DFT results

compound & symmetry & functional & remark & top zone-centre optical mode [1/cm] & experiment \\
\hline
Ag2 Ba1 Sb2 & P4/nmm & SevenNet-0 (machine-learned potential) & without LO-TO splitting & 147 & - \\
Cu1 Mg3 Rh2 & P4/mmm & GGA-PBEsol & without LO-TO splitting & 339 & - \\
Al1 Ir1 Mo1 & Imma & GAM & without LO-TO splitting & 410 & - \\
Ca3Zn & Pnma & PET-MAD-S 1.6 (machine-learned potential) & without LO-TO splitting & 176 & - \\
Ca4 N1 Pd2 & I4/mmm & GGA-PBEsol & without LO-TO splitting & 408 & - \\
Ba1 La5 Sb6 & C2/m & MACE-MPA-0 (machine-learned potential) & without LO-TO splitting & 132 & - \\
Ir1 Sc1 Ti1 & Pnma & GGA-PBEsol & without LO-TO splitting & 295 & - \\
Bi1 O4 Sc1 & P2/c & GGA-PBEsol & without LO-TO splitting & 649 & - \\
lanthanum cobalt manganite & R-3 & GGA-PBEsol & without LO-TO splitting & 613 & La2CoMnO6 (P21/c): highest zone-centre phonon = 642 cm⁻¹ (polycrystal, 295 K, Raman) \\
Ni4 Sc3 Y1 & R-3m & PET-OMat-S (machine-learned potential) & without LO-TO splitting & 256 & - \\
Co1 Fe1 Pd4 & P4/mmm & PET-OMat-S (machine-learned potential) & without LO-TO splitting & 243 & - \\
Au8AgIn2 & Immm & PET-MAD-S 1.6 (machine-learned potential) & without LO-TO splitting & 140 & - \\
Co4ZnGa3 & P4/mmm & GGA-PBEsol & without LO-TO splitting & 276 & - \\
Cu2 La2 O5 & C2/m & SevenNet-0 (machine-learned potential) & without LO-TO splitting & 531 & - \\
ordered Ba0.5Sr0.5Al & Cmcm & MACE-MPA-0 (machine-learned potential) & without LO-TO splitting & 298 & - \\
Ir2 Nb1 & I41/amd & PET-OMat-S (machine-learned potential) & without LO-TO splitting & 255 & - \\
Au4 In1 Si1 & P-1 & MACE-MPA-0 (machine-learned potential) & without LO-TO splitting & 294 & - \\
Ag2 F8 Rh1 & C2/m & GGA-PBEsol & without LO-TO splitting & 608 & - \\
Al3 Pd1 Ta2 & P63/mmc & GGA-PBEsol & without LO-TO splitting & 534 & - \\
Cu1 S2 Se3 Y6 & C2/m & GGA-PBEsol & without LO-TO splitting & 284 & - \\
Ca3STe2 & P63/mmc & GGA-PBEsol & without LO-TO splitting & 278 & - \\
Ba1 Pd1 Sn1 & P213 & GGA-PBEsol & without LO-TO splitting & 213 & - \\
Pd1 Pt1 Se3 Te1 & Pc & GGA-PBEsol & without LO-TO splitting & 245 & - \\
F6 Sr1 V1 Zn1 & P312 & GGA-PBEsol & without LO-TO splitting & 433 & - \\
Nb5 W3 & P4/mmm & PET-OMat-S (machine-learned potential) & without LO-TO splitting & 236 & - \\
Ti2Nb2CN3 & P4mm & GGA-PBEsol & without LO-TO splitting & 632 & - \\
Ag4Cu3Al & R3m & GGA-PBEsol & without LO-TO splitting & 293 & - \\
Hf5 Rh1 Sb2 & I4/mcm & PET-MAD-S 1.6 (machine-learned potential) & without LO-TO splitting & 229 & - \\
Ir3 Zn2 & R-3m & PET-OMAD-S (machine-learned potential) & without LO-TO splitting & 248 & - \\
CrIr5 & P-62m & GGA-PBEsol & without LO-TO splitting & 246 & - \\
F1 La1 O3 Se1 & P-1 & SevenNet-0 (machine-learned potential) & without LO-TO splitting & 791 & - \\
Mo1 Nb7 & I4/mmm & GGA-PBEsol & without LO-TO splitting & 233 & - \\